DFT results

Formula  Space group  Case  Theory  Remark  Result  expt.
TiPtBe  No. 62  -  r²SCAN  -  G-modulus 26 GPa; tensile modulus 74 GPa  -
CrVO3  No. 155  -  r2SCAN+U  -  formation energy per atom -2.43 eV/atom  -
K3VO(CO3)(O2)2  Cm  -  r²SCAN  -  theoretical min. direct gap 2.77 eV  -
LiTlO2  No. 33  -  GGA-PBE  -  theoretical min. direct gap 0.70 eV  -
magnesium tetraphosphide  No. 14  -  GGA-PBE  -  volumetric mass density 2.46 g/cc; energy above the convex hull of competing phases -93 meV atom⁻¹; cohesive energy E_c 3.42 eV/atom  density 2.56 g/cm³ (CdP4 type, powder, directly measured density)
BaAgP  No. 187  -  r2SCAN+rVV10  -  formation energy per atom -0.87 eV/atom  -
K5Co2F12  No. 12  -  r2SCAN+U  the magnetic order is undecided  largest atomic magnetic moment 3.16 μB; μ_0M 0.11 T; E(lowest non-FM order) − E(FM) -2 meV per magnetic atom  -
RbCu2I2Br  No. 63  -  r2SCAN+rVV10  -  volumetric mass density 4.76 g/cc; energy above the convex hull of competing phases 43 meV atom⁻¹; cohesive energy E_c 2.99 eV/atom  -
Ba2AgO2Cl  No. 166  -  r2SCAN+rVV10  -  formation energy per atom -2.26 eV/atom  -
NaGa2F7  No. 139  -  r²SCAN  -  theoretical min. direct gap 4.26 eV  -
LiNi2Al  Fm-3m  -  r²SCAN  -  formation energy per atom -0.37 eV/atom  -
K2Lu2Pb2F  No. 139  -  r²SCAN  -  largest atomic magnetic moment 0.11 μB; μ_0M 0.04 T; magnitude of the spin polarisation of the Fermi-level density of states 7 %; E(lowest non-FM order) − E(FM) 12.1 meV per magnetic atom  -
Ta3FeB3  Cmcm  -  r²SCAN  -  formation energy per atom -0.72 eV/atom  -
barium pyrocarbonate  No. 13  -  HSE  -  theoretical band-gap energy 6.57 eV  -
RbPd2Tl  No. 166  -  r²SCAN  -  volumetric mass density 7.12 g/cc; cohesive energy E_c 2.95 eV/atom; D(E_F) 0.38 per eV per atom  -
Y(IO3)2Cl  No. 187  -  r2SCANh  -  theoretical min. direct gap 3.73 eV; volumetric mass density 2.45 g/cc; energy above the convex hull of competing phases 162 meV atom⁻¹  -
WRhB  Cmcm  no spin  r²SCAN  -  formation energy per atom -0.27 eV/atom  -
LaEuNi2O6  No. 26  -  GGA-PBE  -  G-modulus 63 GPa; tensile modulus 168 GPa  -
rubidium iodide  No. 140  -  GGA-PBE  -  formation energy per atom -1.47 eV/atom  RbI (Fm-3m): formation enthalpy -330 kJ/mol (298 K, thermochemical table)
BaCdCo2O5  No. 99  -  r2SCAN+U  -  net spin moment 0.13 μB/atom  -
TlCl2  No. 125  -  r2SCAN+rVV10  -  formation energy per atom -1.04 eV/atom  -
α-PbF2  Pnma  -  GGA-PBE  -  net spin moment 0.00 μB/atom  -
LiScMgPt  F-43m  -  PBEsol with the coupling to phonons  -  γ 12.09 mJ/(mol K²)  -
CsScCrF6  No. 119  -  r2SCAN+U  -  volumetric mass density 3.66 g/cc; energy above the convex hull of competing phases 80 meV atom⁻¹  -